DFT results

crystal  symmetry  case  experiment  functional  cell volume per atom [A^3/atom]
Ti$_{2}$CaN$_{3}$  P-3m1  -  -  revTPSS  10.8
PbZr$_{4}$C$_{2}$  Cmcm  -  -  r2SCAN  17.6
In$_{3}$Zr$_{3}$Hf$_{2}$  Immm  -  -  r2SCAN  22.1
zinc-blende ZnS  F-43m  -  volume = 19.84 Å³/atom (diffraction)  r²SCAN+rVV10  19.4
spinel In$_{2}$ZnO$_{4}$  Fd-3m  -  -  HSEsol  12.4
InCdAgSe$_{3}$  Cc  -  -  r²SCAN+rVV10  27.9
ThFe2Ge2  I4/mmm  no spin  -  r2SCAN  16.5
Ga$_{3}$Pt$_{5}$  Cmmm  -  volume = 14.74 Å³/atom (diffraction)  r2SCAN  14.9
Nb$_{16}$MgCa$_{7}$O$_{32}$  Cm  -  -  r²SCANh  12.3
VMoSe2S2  P-6m2  -  -  r²SCAN+rVV10  19.1
ZnSe  P6$_{3}$mc  -  ZnSe (F-43m): volume = 22.55 Å³/atom (diffraction)  r²SCAN+rVV10  22.4
Y3BiTe2  P-3m1  -  -  r²SCAN+rVV10  29.6
BaZnBiAs  I4/mmm  -  -  r2SCAN  28.7
WVTa  P4/nmm  -  -  r2SCAN  15.7
HgTl$_{2}$SiTe$_{4}$  I-42m  -  -  r²SCAN+rVV10  31.4
LiPd6Zn2  P42/mnm  -  -  r2SCAN  14.0